Crystal; Symmetry; Case; Method; Result; experiment
monoclinic AlGa2YN4; Pm; -; PET-OMAD-S (machine-learned potential); "arithmetic mean of the Voigt and Reuss shear moduli 67.87 GPa; Hill Young's modulus E_H 177.8 GPa"; -
rhombohedral PbGeAs2; R3m; -; PBE+D3(BJ); "electronic density of states near the Fermi level (within about 0.2 eV) 0.164 states/eV per atom; average Fermi velocity 3.469 10⁵ m/s"; -
orthorhombic Ni3Co5Ge4; Pmm2; -; PBEsol; "electronic density of states near the Fermi level (within about 0.4 eV) 0.875 states/eV per atom; spin polarisation in the vicinity of the Fermi level -9.20 %; largest on-site spin moment 0.257 μ_B"; -
Cs3CoBr5; I4/mcm; +2% biaxial strain in the (001) plane; SevenNet-0 (machine-learned potential); volume per atom 42.5 Å3/atom; unstrained Cs3CoBr5 (I4/mcm): volume 37.39 Å³/atom (diffraction)